Simulation summary

calcium pyroniobate in Cmc21, no. 36 | r²SCAN | formation energy -3.18 eV/atom; vs experimental value: Ca2Nb2O7 (P21): formation enthalpy = -3346 kJ/mol (298.15 K)
ScCuSe2 in P-421m, on the lattice of ScCuS2 | GAM (remark: doubtful) | low-frequency dielectric constant 24.1
PtCuAg2 in P4mm, no. 99 | EAM (force field) (remark: doubtful: it relaxed to a cell whose proportions differ from the given one's by over 8%) | elastic stiffness coefficient c44 57.21 GPa | Poisson's ratio (Hill) 0.343 | longitudinal wave speed c_L in a polycrystal 3.775 km/s | transverse wave speed c_T in a polycrystalline solid 1.846 km/s | Debye temperature from elastic wave velocities 250.2 K
CoTe in P63/mmc | PBEsol | bulk modulus K 135 GPa